Simulation summary

| compound | space group | case | experiment | functional | remark | result |
|---|---|---|---|---|---|---|
| Mg2Zn3S4Se | R3m | - | - | r2SCAN meta-GGA | - | mh* (harmonic average over directions) 0.458 m₀ |
| SrNiCuGa | R3m | - | - | HSE06 hybrid DFT | without LO-TO splitting | ω_max(Γ) 226 cm⁻¹ |
| MAX-phase Zr2InN | - | +1.5% biaxial strain parallel to (0001), zero out-of-plane strain | - | r2SCAN meta-GGA | - | average nearest-neighbor distance ⟨dNN⟩ 2.506 angstrom; shortest N–neighbor distance in the first coordination shell 2.292 angstrom; d_max from N to its first coordination shell 2.292 angstrom |
| Sn2OFBr | Cmme | - | - | HSE06 hybrid DFT | doubtful: the cell's symmetry or starting geometry may have kept it from a lower structure | theoretical bandgap 2.4 eV |
| PbSi8C | R3m | - | - | DFT (PBEsol) | - | mean atomic volume 19 Å³/atom |
| Cd4SnS5 | I4/mmm | 0.5 GPa | - | PET-OMAD-S (machine-learned potential) | without LO-TO splitting | ω_max(Γ) 266 cm⁻¹ |
| Zr2Cu2GaAl | P-6m2 | - | - | LAK | doubtful: it includes the strain energy of another functional's geometry | heat of formation -0.4 eV per atom |
| W2CSi | Pmm2 | - | - | DFT-LDA | - | heat of formation 0.0 eV per atom |
| Sr2Nb2Se7 | Cmc2_1 | - | - | DFT-LDA | doubtful: it includes the strain energy of another functional's geometry | heat of formation -1.1 eV per atom |
| ordered HfS0.5Se1.5 | Pm | - | - | rVV10 | - | electron band mass 0.48 m₀ |
| CsAcF4 | P4/mmm | +2% uniaxial strain along [001] | - | SevenNet-l3i5 (machine-learned potential) | - | mean atomic volume 22 Å³/atom |
| CuSnP2 | I-42d | - | - | SCAN | doubtful: it includes the strain energy of another functional's geometry | heat of formation 0.0 eV per atom |
| VRh | Cmmm | - | - | DFT (PBEsol) | - | room-temperature resistivity 22 μΩ cm |
| MgHfN2 | R-3m | 2.5 GPa | - | HSE06 hybrid DFT | - | mean atomic volume 11 Å³/atom |
| tin niobate (SnNb2O6) | C2/c | - | SnNb2O6 (C2/c): a = 17.12 Å (film, 20 nm, X-ray diffraction, on the paper's own axes) | r2SCAN meta-GGA | - | a-axis length 17.17 angstrom; lattice parameter b 4.891 angstrom; unit-cell edge length c 5.587 angstrom; ρ_calc 5.673 g/cc; average nearest-neighbor distance ⟨dNN⟩ 1.910 angstrom; angle between the a and c axes of the conventional cell 91.42 degrees |
| MgBi2O6 | P-31m | - | - | r2SCAN meta-GGA | - | lowest optical phonon frequency at Γ (imaginary shown as negative) 46.19 cm⁻¹; κl,avg (300 K) 6.767 W/(m·K); phonon thermal conductivity κph in the plane normal to c at 300 K 7.582 W/(m·K); lattice thermal conductivity κL along c at 300 K 5.137 W/(m·K); average lattice thermal conductivity of the isotopically pure crystal at 300 K 6.784 W/(m·K) |